monoclinic NaBiW₂O₈ (space group C2/m) by DFT-PBEsol => theoretical bandgap energy 2.81 eV [experiment: NaBiW2O8 (alloy, I41/a): band gap = 3.47 eV (optical absorption)]
trigonal ScHfTaO₆ (space group P3̄1c) by hybrid DFT (HSE06) => theoretical bandgap energy 5.09 eV
CsSn2Br5 (space group I4/mcm) by PBE0-1/3 => theoretical bandgap energy 4.36 eV [experiment: optical gap = 3.3 eV (powder, diffuse reflectance)]
monoclinic Rb₂CaSn₂Se₄ (space group C2/m) by DFT (r2SCAN) => theoretical bandgap energy 0.98 eV
In4NPAs2 (space group P3m1), at 2 GPa by hybrid DFT (HSE06) => theoretical bandgap energy 0.00 eV
rhombohedral In₄BNP₄ (space group R3m), uniaxially strained by -2.4% along [0001] by N12 => theoretical bandgap energy 0.00 eV
Xe (space group Fm-3m) by DD-r2SCANH => theoretical bandgap energy 10.07 eV [experiment: Xe (solid, Fm-3m): band gap = 9.33 eV]
triclinic C₁₅H₂₆O₃S (space group P1), at a pressure of 0.5 GPa by sX-LDA => theoretical bandgap energy 5.42 eV
CaLaGa4 (space group F-43m) by DFT (LDA) => theoretical bandgap energy 0.00 eV
orthorhombic ordered Cd₀.₇₅Hg₀.₂₅Se (space group Pmm2) by GW (G0W0 from HSE06) => theoretical bandgap energy 1.04 eV
tetragonal Hf₂RuPdP₂ (space group P4̄m2) by hybrid DFT (HSE06) => theoretical bandgap energy 1.22 eV
Ba2HfZrF12 (space group C222), +0.5% biaxial strain in the (100) plane by hybrid DFT (HSE06) => theoretical bandgap energy 8.82 eV
C31H27NO (space group P1) by r2SCAN+D3(BJ) => theoretical bandgap energy 2.11 eV
trigonal Mg₂SnTe₃ (space group P3̄m1) by hybrid DFT (HSE06) (remark: doubtful: the gap is so narrow that the bands may be crossed or inverted) => theoretical bandgap energy 0.12 eV
C6Cl6 (space group P21/c), +0.5% biaxial strain in the (100) plane by rVV10 => theoretical bandgap energy 3.06 eV
monoclinic C₆H₄BCl₃N₂Se (space group C2/m) by DD-r2SCANH => theoretical bandgap energy 3.62 eV
orthorhombic MgF₂ (space group Cmce) by evGW@r2SCAN => theoretical bandgap energy 12.90 eV [experiment: MgF2 (P42/mnm): band gap = 12.4 eV (reflectance)]
tetragonal FeIn₃ (space group P4₂/mnm) by hybrid DFT (HSE06) => theoretical bandgap energy 0.55 eV
Rb2K2Zn2SiGe (space group Cm) by hybrid DFT (HSE06) => theoretical bandgap energy 0.83 eV
tetragonal Sr₂PdH₄ (space group I4/mmm) by DFT (r2SCAN) => theoretical bandgap energy 1.08 eV
Li7TaO6 (space group R3) by WC => theoretical bandgap energy 4.50 eV
rhombohedral LiAg₂MoO₃F₃ (space group R3), at the lattice parameters of Na₂LiMoO₃F₃ by DFT (r2SCAN) => theoretical bandgap energy 2.12 eV
cubic LiNbRhIn (space group F4̄3m) by r2SCAN0 => theoretical bandgap energy 1.92 eV
rhombohedral BaBi₂In₂O₇ (space group R32) by hybrid DFT (HSE06) => theoretical bandgap energy 4.26 eV